DFT results

[vdW-DF3-opt2] InCl3 (C2/m): formation energy = -1.3 eV/atom [expt.: formation enthalpy -537 kJ/mol (298 K)]
[BEEF-vdW] gallium tin selenide (Ga4SnSe7) (Pc): formation energy = -0.6 eV/atom
[BLYP] spinel FeCr2S4 (Fd-3m): formation energy = -0.7 eV/atom [expt.: formation enthalpy -488 kJ/mol, or -0.723 eV per atom (at 298 K, by galvanic cell measurements)]
[BLYP] AgBiP2Se6 (R-3) (remark: it relaxed far from the starting structure): formation energy = -0.2 eV/atom
[DFT-r2SCAN] zinc-blende ZnS (F-43m): formation energy = -1.0 eV/atom [expt.: formation enthalpy -205.98 kJ/mol (sphalerite, 298.15 K)]
[r2SCAN+D3] LaPd2As2 (I4/mmm): formation energy = -1.0 eV/atom
[DFT-PBE] KEuGeS4 (P21): formation energy = -1.1 eV/atom
[SCAN] NaYTe4O10 (P42/nbc): formation energy = -1.7 eV/atom
[r2SCAN+D3] CsCl-type LaAg (Pm-3m): formation energy = -0.2 eV/atom
[vdW-DF-cx] Ca3Al2Si3O12 (Ia-3d): formation energy = -3.2 eV/atom [expt.: formation enthalpy -6624.9 kJ/mol (grossularite, 298.15 K)]
[r2SCAN, corrected for spin-orbit coupling] Pb4FeSb6S14 (P21/c): formation energy = -0.4 eV/atom
[vdW-DF2] yttrium iron garnet (Y3Fe5O12): formation energy = -2.5 eV/atom [expt.: formation enthalpy -4980 kJ/mol (cubic garnet, powder, 298 K, oxide melt drop solution calorimetry)]
[HSEsol] strontianite (SrCO3): formation energy = -2.4 eV/atom [expt.: formation enthalpy -1220.1 kJ/mol, or -2.5291 eV/atom (298 K)]
[LAK] Heusler Ru2MnSi (Fm-3m): formation energy = -0.6 eV/atom
[SCAN] CeIn3 intermetallic (Pm-3m): formation energy = -0.6 eV/atom [expt.: formation enthalpy -47.88 kcal/mol (AuCu3 type, 298 K, DTA)]
[B3LYP] Co2FeSi (Fm-3m): formation energy = -0.3 eV/atom [expt.: formation enthalpy -154 kJ/mol (powder, 298 K, high-temperature direct synthesis calorimetry)]
[r2SCANh] alunite (KAl3(SO4)2(OH)6): formation energy = -2.0 eV/atom [expt.: formation enthalpy -5169.7 kJ/mol (298.15 K)]
[r2SCAN+D3] trirutile CoTa2O6: formation energy = -2.7 eV/atom
[r2SCAN, corrected for spin-orbit coupling] CuAlTe2 (I-42d): formation energy = -0.4 eV/atom
[MS2] Ba2YGaTe5 (Cmc21): formation energy = -1.4 eV/atom
[r2SCAN0] RhGa3 intermetallic (P42/mnm): formation energy = -0.6 eV/atom [expt.: formation enthalpy -179 kJ/mol (by direct synthesis calorimetry)]
[B3LYP] K2ZnSn2Se6 (P4/ncc): formation energy = -0.8 eV/atom
[PBE+D3] LaCu2 (P6/mmm): formation energy = -0.1 eV/atom
[RPBE] B6O (R-3m): formation energy = -0.7 eV/atom
[PBE0] chalcopyrite AgGaS2 (I-42d): formation energy = -0.7 eV/atom [expt.: formation enthalpy -302.8 kJ/mol (298 K, EMF)]
[r2SCAN, corrected for spin-orbit coupling] barium zinc tungsten oxide (Ba2ZnWO6) (Fm-3m): formation energy = -2.7 eV/atom
[PET-OMATPES (a learned potential that was trained on r2SCAN), at its own relaxed structure and not DFT's] CrC6O6 (Pnma): formation energy = -0.7 eV/atom
[revPBE+D3] hexagonal PtSn: formation energy = -0.5 eV/atom [expt.: formation enthalpy -117 kJ/mol, or -0.607 eV per atom (give or take 0.022, at 298 K, by direct calorimetry)]
[PET-MAD (a learned potential that was trained on r2SCAN), at its own relaxed structure and not DFT's] calcium tungsten oxide (CaWO4) (I41/a): formation energy = -2.9 eV/atom [expt.: formation enthalpy -387 kcal/mol (298 K)]
[DFT-PBEsol] calcite-type CoCO3: formation energy = -1.1 eV/atom [expt.: formation enthalpy -713 kJ/mol (298 K)]
[DFT-PBE] CsPbI2Br (Pnma): formation energy = -1.1 eV/atom
[vdW-DF-cx] berthierite (FeSb2S4): formation energy = -0.3 eV/atom [expt.: formation enthalpy -256.2 kJ/mol, or -0.3793 eV/atom (298.15 K, critical compilation of equilibrium and calorimetric data)]